At the DFT (r2SCAN) level, BiTaO4 (P-1) shows a mass per unit volume of 9.22 g/cm^3, a ΔE vs. competing phases of 9 meV per atom and a cohesive energy of 6.02 eV per atom. Measurements on BiTaO4 (phase not stated) find a density of 9.149 g/cm³ (from XRD lattice parameters).
According to DFT (r2SCAN), TbLu (P-6m2) has a mean atomic volume of 31.3 Å^3/atom.
According to r2SCAN+rVV10, CdZn4Se4S (I-4) has an E_f of -0.82 eV per atom.
According to hybrid DFT (HSE06), GaAgTeS (Cc) has a calculated energy band gap of 1.58 eV.
At the G0W0 with the Bethe-Salpeter equation (from r2SCAN) level, Zn3WN4 (Pmn21) (remark: estimated for the indirect exciton, with the direct one at 3.78 eV) shows a calculated G0W0+BSE optical gap of 3.53 eV. As measured, Zn3WN4 (Pmn21) has a band gap of 4.0 eV (powder, diffuse reflectance).
At the hybrid DFT (HSE06) level, GaCdCuSe3 (Cm) shows a mean atomic volume of 24.3 Å^3/atom.
At the hybrid DFT (HSE06) level, Ba2MgAs2O8 (P21/c) shows a calculated minimum direct band gap of 5.64 eV.
According to an optimally tuned hybrid with spin-orbit coupling, KCuO (I4/mmm) has a calculated energy band gap of 3.67 eV.
At the NEVPT2 level, stannite ZnCu2GeS4 shows a ligand-field excitation energy to the ⁴T_1(F) state of cobalt(II) of 0.921 eV and a Co²⁺ ⁴A_2 → ⁴T_1(P) transition energy of 2.41 eV.
According to DFT (r2SCAN), Pd8Mg2Sb (C2/m) has a mean atomic volume of 15.7 Å^3/atom.
According to DFT (r2SCAN), the (101) surface of TiNb4C4 (C2/m) has a NH3 adsorption energy ΔE_ads in the molecular state from r2SCAN of -0.96 eV.
At the HSE06, as a correction to r2SCAN+rVV10 level, DyClF2(0 1 0) (Cmcm) (remark: 4f levels left out) shows a HSE06 ionization potential of 8.92 eV and a HSE06 electron affinity of the most stable surface of 2.29 eV.
At the DFT (r2SCAN) level, Pt3SmB(1 1 2) (P4mm) shows a specific surface energy of 1.53 J m⁻².
At the r2SCAN+rVV10 level, RuFeTb2Si2 (P-4m2) shows a mass per unit volume of 8.02 g/cm^3, a ΔE vs. competing phases of 70 meV per atom and a D(EF) of 0.46 per eV per atom.
At the DFT (r2SCAN) level, CaTi2O5 (Pbam) shows an E_f of -3.41 eV per atom.
According to DFT (LDA), FeB-type ZrGe has a G of 82 GPa and a modulus of elasticity of 208 GPa.